According to GGA-PBEsol, AsBGaSb (No. 160) (ε_biax = +2.4% in the (0001) plane) has a modulus of rigidity (Hill average) of 54.87 GPa, a Hill-averaged Young's modulus of 130.3 GPa, a C11 of 143.7 GPa, a C12 of 28.35 GPa and a C13 of 26.99 GPa.
At the PET-OMAD-S (machine-learned potential) level, RbInSe2 (R-3m) (remark: doubtful) shows an average lattice thermal conductivity at 300 K of 1.296 W m-1 K-1, a κ_L perpendicular to c at 300 K of 1.383 W m-1 K-1, a κ_L,c(300 K) of 1.121 W m-1 K-1 and an orientation-averaged phonon thermal conductivity at 300 K for isotopically pure material of 1.300 W m-1 K-1.
At the PBE+D3(BJ) level, 2H-SnS2 (P-3m1) (+1.5% biaxial strain in the (0001) plane) (remark: doubtful: the cell may not be fully relaxed) shows a cell volume per atom of 22.9 Å^3/atom.
According to r²SCAN, potassium tetrabromopalladate(II) (K2PdBr4) (No. 123) (uniaxially strained by +1% along [001]) has a unit-cell parameter a of 7.430 Å, a lattice constant c of 4.337 Å, a D_calc of 3.497 g/cm3, an avg. NN distance r_NN of 2.731 Å, a minimum first-shell coordination distance d_min of Br of 2.459 Å and a maximum first-shell bond length around bromine of 2.459 Å. As measured, unstrained K2PdBr4 (P4/mmm) has a = 7.403, c = 4.293 Å and a density of 3.559 g/cm³.
At the GGA-PBEsol level, CuZn (Pm-3m) (on the lattice of AuZn) shows a calculated E_g of 0.00 eV. As measured, unstrained CuZn (Pm-3m) has a band gap of 0 eV (metallic, no gap).
According to GGA-PBE, cristobalite-type BPO4 (I-4) has a calculated E_g of 7.48 eV.
According to AM05, wurtzite GaN (P63mc) (at 6 GPa) has a cell volume per atom of 11.0 Å^3/atom. In the lab, GaN (P63mc) at ambient pressure shows a volume of 11.52 Å³/atom (diffraction).
At the r²SCAN level, A15 trimolybdenum silicide (No. 223) shows a density of states N(E) averaged over approximately E_F ± 0.2 eV of 0.469 states/eV per atom.
At the DFT-LDA level, Al5Cu (No. 123) shows a density of states N(E) averaged over approximately E_F ± 0.2 eV of 0.397 states/eV per atom.
According to GGA-PBEsol, gold (Au) (external pressure of 4.5 GPa) has a C44 of 44.25 GPa, an isotropic Poisson ratio (VRH) of 0.431, a longitudinal wave velocity of the polycrystalline aggregate of 3.494 km/s, a polycrystalline transverse sound velocity of 1.214 km/s and a Debye temperature Θ_D from the average sound velocity of 161.2 K. Measurements on Au (3-layer polytype, Fm-3m) at ambient pressure find a Debye temperature of 170 K (calorimetric, Debye curve fitted where Cm = half of 3R). Measurements on Au (Fm-3m) at ambient pressure find a longitudinal speed of sound of 3.24 km/s (approximate) and a transverse speed of sound of 1200 m/s, or 1.2 km/s (293 K, hard-drawn). Measurements on Au (fcc, Fm-3m) at ambient pressure find a C44 of 41.5 GPa (single crystal, 298 K, adiabatic) and a Poisson's ratio of 0.42.
According to WC, Cu3In2GaO6 (C2/m) has a heat of formation of -1.19 eV/atom.
At the GGA-PBEsol level, ordered Sn0.25Si0.75 (No. 160) shows a modulus of rigidity (Hill average) of 44.34 GPa, a Hill-averaged Young's modulus of 110.8 GPa, a C11 of 134.9 GPa, a C12 of 45.31 GPa, a C13 of 36.96 GPa and a C33 of 155.4 GPa.
At the DFT-LDA level, zincblende zinc oxide (uniaxially strained by +1.2% along [110]) shows a m_e* of 0.12 m₀. When unstrained ZnO (wurtzite, P63mc) is measured, the electron mass is 0.275 m_e (6 K, cyclotron resonance).
At the PET-MAD-S 1.6 (machine-learned potential) level, Ag3In (No. 25) shows a cell volume per atom of 18.5 Å^3/atom. In the lab, Ag3In (Pm-3m) shows a volume of 17.79 Å³/atom (diffraction).
At the PET-OMAD-S (machine-learned potential) level, ZnTe (F-43m) (at 2 GPa) (remark: without LO-TO splitting) shows a highest phonon wavenumber at q = 0 (without LO–TO splitting) of 196 cm⁻¹. As measured, ZnTe (zinc blende, F-43m) at ambient pressure has a highest zone-centre phonon of 177 cm⁻¹ (single crystal, 300 K, off-resonance Raman).
At the GGA-PBEsol level, TaNbSi (P3m1) shows a heat of formation of -0.06 eV/atom.
According to PET-OMat-S (machine-learned potential), HfZr3N4 (P4/mmm) has a cell volume per atom of 12.0 Å^3/atom.
According to GGA-PBEsol, ordered Sc0.5Ga0.5N (No. 166) (external pressure of 8 GPa) (remark: without LO-TO splitting) has a highest phonon wavenumber at q = 0 (without LO–TO splitting) of 666 cm⁻¹.
At the GGA-PBEsol level, half-Heusler NiSbSc (uniaxially strained by -2.4% along [001]) shows a strain energy of 6.707 meV/atom and a uniaxial stress (+ tensile, − compressive) of -4.907 GPa.
At the PET-MAD-S 1.6+D3(BJ) (machine-learned potential) level, rocksalt barium selenide (No. 225) shows a cell volume per atom of 36.0 Å^3/atom. Experimentally, BaSe (Fm-3m) has a volume of 35.94 Å³/atom (diffraction).
At the GGA-PBEsol level, Al2AsGaP2 (No. 156) (ε_biax = +1% in the (0001) plane) shows a hole eff. mass (directional harmonic avg.) of 0.258 m₀, a strain energy of 2.229 meV/atom and a ⟨σ_∥⟩ (tension positive) of 1.728 GPa.
At the r²SCAN level, antiperovskite BPbSc3 shows a cell volume per atom of 20.5 Å^3/atom. When it is measured, the volume is 19.75 Å³/atom (diffraction).
At the GGA-PBEsol level, AsB2N (No. 115) (ε_biax = +1% in the (001) plane) shows a bulk modulus B_0 of 194 GPa.
At the LDA (VWN) level, P2Pd2Sr (No. 139) shows a density of states N(E) averaged over approximately E_F ± 0.2 eV of 0.367 states/eV per atom.